Formula	Symmetry	Method	Result	measured
Ni2RhZn4	I4/mmm, #139	DFT-r2SCAN	field gradient Vzz (Zn) 7.54 ×10²¹ V/m²; field gradient's asymmetry (Zn) 0.64; quadrupole coupling size (Zn) 22.2 MHz; highest NQR line (Zn) 6.24 MHz	-
C28H28Cl2Sn2	P-1, #2	r²SCAN+rVV10	field gradient Vzz (Sn) 42.6 ×10²¹ V/m²; field gradient's asymmetry (Sn) 0.14; field gradient Vzz (Cl) 15.8 ×10²¹ V/m²; field gradient's asymmetry (Cl) 0.02; quadrupole coupling size (Cl) 31.2 MHz; highest NQR line (Cl) 15.6 MHz	-
NiGe14Si17	Pm	DFT-r2SCAN	field gradient Vzz (Ni) 5.78 ×10²¹ V/m²; field gradient's asymmetry (Ni) 0.49; quadrupole coupling size (Ni) 22.6 MHz; highest NQR line (Ni) 11.8 MHz	-
Hf3Zr3GaBi2	P-62m	DFT-r2SCAN	field gradient Vzz (Bi) 8.02 ×10²¹ V/m²; field gradient's asymmetry (Bi) 0.00; quadrupole coupling size (Bi) 81.8 MHz; highest NQR line (Bi) 13.6 MHz	-
HfP4Sc2Y	P2/m, #10	DFT-r2SCAN	field gradient Vzz (Y) 0.59 ×10²¹ V/m²; field gradient's asymmetry (Y) 0.04; field gradient Vzz (Hf) -2.83 ×10²¹ V/m²; field gradient's asymmetry (Hf) 0.77; quadrupole coupling size (Hf) 230 MHz; highest NQR line (Hf) 46.2 MHz	-
C16H13NO2	P-1, #2	r²SCAN+rVV10	field gradient Vzz (N) -7.90 ×10²¹ V/m²; field gradient's asymmetry (N) 0.07; quadrupole coupling size (N) 3.91 MHz; highest NQR line (N) 3.00 MHz	-
B2CaLaPd2Pt6	P6/mmm, #191	DFT-r2SCAN	field gradient Vzz (Ca) 2.14 ×10²¹ V/m²; field gradient's asymmetry (Ca) 0.00; quadrupole coupling size (Ca) 2.11 MHz; highest NQR line (Ca) 0.452 MHz; field gradient Vzz (La) 11.1 ×10²¹ V/m²; field gradient's asymmetry (La) 0.00	-
AgGa5Sc6	Cmmm, #65	DFT-r2SCAN	field gradient Vzz (Ag) 0.49 ×10²¹ V/m²; field gradient's asymmetry (Ag) 0.35	-
CaCuSn2	Immm, #71	DFT-r2SCAN	field gradient Vzz (Cu) 1.85 ×10²¹ V/m²; field gradient's asymmetry (Cu) 0.86; quadrupole coupling size (Cu) 9.85 MHz; highest NQR line (Cu) 5.50 MHz	-
CoKO2	I-42d, #122	r²SCAN+U	field gradient Vzz (K) 1.31 ×10²¹ V/m²; field gradient's asymmetry (K) 0.00; quadrupole coupling size (K) 1.91 MHz; highest NQR line (K) 0.953 MHz; field gradient Vzz (Co) -13.3 ×10²¹ V/m²; field gradient's asymmetry (Co) 0.00	-
IrLa4Zn	F-43m, #216	DFT-r2SCAN	field gradient Vzz (Zn) 0.23 ×10²¹ V/m²; field gradient's asymmetry (Zn) 0.00; quadrupole coupling size (Zn) 0.671 MHz; highest NQR line (Zn) 0.201 MHz	-
InTi2Zr	P4/mmm, #123	DFT-r2SCAN	field gradient Vzz (Zr) -1.33 ×10²¹ V/m²; field gradient's asymmetry (Zr) 0.00; quadrupole coupling size (Zr) 5.65 MHz; highest NQR line (Zr) 1.70 MHz; field gradient Vzz (Ti) -2.49 ×10²¹ V/m²; field gradient's asymmetry (Ti) 0.37	-
ClI2Sb	Imm2, #44	r²SCAN+rVV10	field gradient Vzz (Sb) 0.84 ×10²¹ V/m²; field gradient's asymmetry (Sb) 0.87; quadrupole coupling size (Sb) 11.0 MHz; highest NQR line (Sb) 2.98 MHz; field gradient Vzz (I) -42.3 ×10²¹ V/m²; field gradient's asymmetry (I) 0.00	-
CsRbGeTeS2	C2/m	r²SCAN+rVV10	field gradient Vzz (Cs) -6.02 ×10²¹ V/m²; field gradient's asymmetry (Cs) 0.91; quadrupole coupling size (Cs) 0.500 MHz; highest NQR line (Cs) 0.097 MHz; field gradient Vzz (Rb) -2.74 ×10²¹ V/m²; field gradient's asymmetry (Rb) 0.95	-
CuC10N4H4S4Cl2	P-1, #2	r²SCAN+rVV10	field gradient Vzz (Cu) -10.1 ×10²¹ V/m²; field gradient's asymmetry (Cu) 0.31; quadrupole coupling size (Cu) 53.7 MHz; highest NQR line (Cu) 27.3 MHz; field gradient Vzz (Cl) 12.5 ×10²¹ V/m²; field gradient's asymmetry (Cl) 0.43	-
BCaGa2Ru2	P4/mmm, #123	DFT-r2SCAN	field gradient Vzz (Ca) -2.63 ×10²¹ V/m²; field gradient's asymmetry (Ca) 0.00; quadrupole coupling size (Ca) 2.60 MHz; highest NQR line (Ca) 0.556 MHz; field gradient Vzz (Ru) 8.01 ×10²¹ V/m²; field gradient's asymmetry (Ru) 0.86	-
Ta2Ni3Si	P63/mmc	DFT-r2SCAN	field gradient Vzz (Ta) -4.12 ×10²¹ V/m²; field gradient's asymmetry (Ta) 0.00; quadrupole coupling size (Ta) 316 MHz; highest NQR line (Ta) 67.7 MHz; field gradient Vzz (Ni) -0.97 ×10²¹ V/m²; field gradient's asymmetry (Ni) 0.39	-
CsHfPS5	P-1	r²SCAN+rVV10	field gradient Vzz (Cs) -2.28 ×10²¹ V/m²; field gradient's asymmetry (Cs) 0.37; quadrupole coupling size (Cs) 0.190 MHz; highest NQR line (Cs) 0.040 MHz; field gradient Vzz (Hf) 7.77 ×10²¹ V/m²; field gradient's asymmetry (Hf) 0.73	-
Ag2In2SeS3	C2	r²SCAN+rVV10	field gradient Vzz (Se) -17.0 ×10²¹ V/m²; field gradient's asymmetry (Se) 0.63	-
AgInF6	R-3	DFT-r2SCAN	field gradient Vzz (Ag) -0.027 ×10²¹ V/m²; field gradient's asymmetry (Ag) 0.00; field gradient Vzz (In) -1.26 ×10²¹ V/m²; field gradient's asymmetry (In) 0.00; quadrupole coupling size (In) 23.5 MHz; highest NQR line (In) 3.92 MHz	-
B2Fe5SiW2	P4/mbm, #127	DFT-r2SCAN	field gradient Vzz (W) -23.2 ×10²¹ V/m²; field gradient's asymmetry (W) 0.98; field gradient Vzz (Si) 1.38 ×10²¹ V/m²; field gradient's asymmetry (Si) 0.00; field gradient Vzz (B) 0.10 ×10²¹ V/m²; field gradient's asymmetry (B) 0.97	-
AgHP2S6	C2/c, #15	DFT-r2SCAN	field gradient Vzz (Ag) -2.43 ×10²¹ V/m²; field gradient's asymmetry (Ag) 0.47; field gradient Vzz (P) -4.12 ×10²¹ V/m²; field gradient's asymmetry (P) 0.44; field gradient Vzz (H) -0.25 ×10²¹ V/m²; field gradient's asymmetry (H) 0.60	-
Ag2Ca2Si	Immm, #71	DFT-r2SCAN	field gradient Vzz (Si) 1.19 ×10²¹ V/m²; field gradient's asymmetry (Si) 0.94	-
Br4K2Sn	P21212, #18	r²SCAN+rVV10	field gradient Vzz (K) 1.02 ×10²¹ V/m²; field gradient's asymmetry (K) 0.75; quadrupole coupling size (K) 1.48 MHz; highest NQR line (K) 0.808 MHz; field gradient Vzz (Sn) -5.39 ×10²¹ V/m²; field gradient's asymmetry (Sn) 0.61	-
AgI4K5	I4/mmm, #139	r²SCAN+rVV10	field gradient Vzz (Ag) 0.34 ×10²¹ V/m²; field gradient's asymmetry (Ag) 0.00	-
F2Mg	Imma, #74	DFT-r2SCAN	field gradient Vzz (Mg) -0.74 ×10²¹ V/m²; field gradient's asymmetry (Mg) 0.25; quadrupole coupling size (Mg) 3.56 MHz; highest NQR line (Mg) 1.05 MHz	F2Mg (P42/mnm): field gradient asymmetry = 0.32 (for Mg, at the Mg site, by nuclear magnetic resonance, on a powder), quadrupole coupling = 3.51 MHz (for Mg, for ²⁵Mg, by nuclear magnetic resonance, on a powder)
IrNi2Sb	P4/mmm, #123	DFT-r2SCAN	field gradient Vzz (Ni) -3.93 ×10²¹ V/m²; field gradient's asymmetry (Ni) 0.69; quadrupole coupling size (Ni) 15.4 MHz; highest NQR line (Ni) 8.29 MHz; field gradient Vzz (Sb) 4.28 ×10²¹ V/m²; field gradient's asymmetry (Sb) 0.00	-
Ag2CdCl8Tl	P2/m, #10	r²SCAN+rVV10	field gradient Vzz (Tl) 11.8 ×10²¹ V/m²; field gradient's asymmetry (Tl) 0.46; field gradient Vzz (Ag) -2.11 ×10²¹ V/m²; field gradient's asymmetry (Ag) 0.62; field gradient Vzz (Cd) -1.72 ×10²¹ V/m²; field gradient's asymmetry (Cd) 0.17	-
Cr2SiV	Ama2, #40	DFT-r2SCAN	field gradient Vzz (V) 1.61 ×10²¹ V/m²; field gradient's asymmetry (V) 0.26; quadrupole coupling size (V) 2.03 MHz; highest NQR line (V) 0.432 MHz; field gradient Vzz (Si) 0.44 ×10²¹ V/m²; field gradient's asymmetry (Si) 0.74	-
C6H8N2O2S	P-1	r²SCAN+rVV10	field gradient Vzz (S) -21.0 ×10²¹ V/m²; field gradient's asymmetry (S) 0.86; quadrupole coupling size (S) 35.3 MHz; highest NQR line (S) 19.7 MHz	-
GaHf2N	R3m, #160	DFT-r2SCAN	field gradient Vzz (Ga) -15.1 ×10²¹ V/m²; field gradient's asymmetry (Ga) 0.00; quadrupole coupling size (Ga) 62.3 MHz; highest NQR line (Ga) 31.1 MHz; field gradient Vzz (N) -0.24 ×10²¹ V/m²; field gradient's asymmetry (N) 0.00	-
C3Fe17Y2	R-3m, #166	DFT-r2SCAN	field gradient Vzz (Y) 7.96 ×10²¹ V/m²; field gradient's asymmetry (Y) 0.00; field gradient Vzz (C) 0.74 ×10²¹ V/m²; field gradient's asymmetry (C) 0.37	-